{"formula": "chalcopyrite copper aluminum ditelluride", "xc": "DFT (r2SCAN)", "lowest zone-centre optic mode frequency (negative when imaginary) [cm-1]": 61.20}
{"formula": "CN2O2Y2", "sg": "P-3m1", "case": "(0001) biaxial strain, ε = +1.5%", "xc": "DFT-PBEsol", "calculated bandgap [eV]": 3.79}
{"formula": "PbF4 (lead tetrafluoride)", "sg": "I4/mmm", "xc": "rev-vdW-DF2", "cell parameter a [Å]": 4.334, "crystal density [g/cc]": 6.259, "average nearest-neighbor distance [Å]": 2.061, "smallest first-neighbour distance of lead [Å]": 1.991, "longest Pb bond length in the first coordination shell [Å]": 2.167, "measured": "a = 4.247, c = 8.03 Å (diffraction), density = 6.7 g/cm³ (293 K)"}
{"formula": "magnesium europium arsenide (Mg2EuAs2)", "sg": "P-3m1", "case": "(0001) biaxial strain, ε = -0.5%", "xc": "DFT (r2SCAN)", "remark": "without LO-TO splitting", "highest optical phonon frequency at Γ [cm-1]": 278}